Computed values

DFT (LDA) predicts that the (11-20) surface of Al2CO [P-6m2] (8.6 Å film) has an electron affinity of 3.0 eV.

HSE06@PBE gives an atomically thin sheet of MoSeTe [#160] (3-layer stack) (remark: doubtful) an electron affinity of 5.0 eV.

DFT (LDA) gives an atomically thin sheet of tetradymite-type Bi2Se2Te (2-layer stack) an electron affinity of 5.0 eV.

DFT-HSE06 predicts that a sheet of HfS2 has an electron affinity of 4.9 eV.

r²SCAN+rVV10 predicts that GaIn2Sb3(010) surface [#44] (6.8 Å slab) has an electron affinity of 4.5 eV.

SCAN gives a sheet of 4H-SnS2 [P63mc] (4 layers) an electron affinity of 5.4 eV. In experiments on SnS2 (P-3m1), the electron affinity is 4.24 eV.

DFT (LDA) gives the (111) surface of vacancy-ordered double perovskite Cs2SnCl6 [Fm-3m] (11.9 Å film) an electron affinity of 4.3 eV.

RPBE gives TeZn(110) surface [#216] (8.6 Å slab) an electron affinity of 3.0 eV. As measured, TeZn (cubic, F-43m) has an electron affinity of 3.53 eV (298 K).

HSE06@PBE predicts that GeO4Sn(110) surface [#109] (7.0 Å slab) has an electron affinity of 6.1 eV.

DFT (LDA) predicts that an atomically thin sheet of BN [#187] (4-layer stack) (remark: doubtful) has an electron affinity of 2.1 eV. When BN (cubic, F-43m) is measured, the electron affinity is -0.3 eV.

HSE06@PBE gives rock-salt BrNa(110) surface [#225] (4.2 Å slab) an electron affinity of 2.1 eV. Measurements on BrNa (Fm-3m) find an electron affinity of 0.4 eV (experimental parameter quoted from the review by Poole et al.).

DFT-PBE gives monoclinic O2Zr(010) surface (10.4 Å slab) (remark: doubtful: the cell's symmetry or starting geometry may have kept it from a lower structure) an electron affinity of 1.6 eV. In the lab, O2Zr (phase not stated) shows an electron affinity of 2.07 eV.

DFT (LDA) predicts that an atomically thin sheet of GeSb4SnTe8 [#12] (1-layer slab) has an electron affinity of 4.5 eV.

DFT-PBE predicts that the (11-20) surface of InAlBi2 [R-3m] (4.3 Å film) has an electron affinity of 4.1 eV.

DFT-PBE predicts that a sheet of WO2 [P63/mmc] (3 layers) has an electron affinity of 5.1 eV.

HSE06@PBE gives an atomically thin sheet of BiSbSnTe4 an electron affinity of 4.2 eV.

PBE+D3(BJ) predicts that an atomically thin sheet of romarchite (OSn) (2-layer stack) has an electron affinity of 3.5 eV. Experimentally, OSn (P4/nmm) has an electron affinity of 3.8 eV (printed film about 4 nm thick, UPS).

PBE+D3(BJ)+SOC predicts that an atomically thin sheet of BrGaS [#59] (1-layer slab) has an electron affinity of 4.9 eV.

rev-vdW-DF2 predicts that an atomically thin sheet of GeO [#129] (5-layer stack) has an electron affinity of 3.9 eV.

DFT-PBE predicts that Cd4HgTe5(100) surface [#44] (9.2 Å slab) has an electron affinity of 3.9 eV.

HSE06@PBE predicts that Si2Sn(100) surface [#119] (H-capped slab of thickness 8.3 Å) has an electron affinity of 3.4 eV.

DFT-PBEsol predicts that the (11-20) surface of MgZnO2 [R3m] (4.8 Å film) has an electron affinity of 3.5 eV.

DFT-PBE predicts that CdN2Si(11-20) surface [#160] (4.7 Å slab) has an electron affinity of 4.6 eV.

DFT-r2SCAN gives the (10-10) surface of CsInI2 [P-3m1] (17.9 Å film) an electron affinity of 2.6 eV.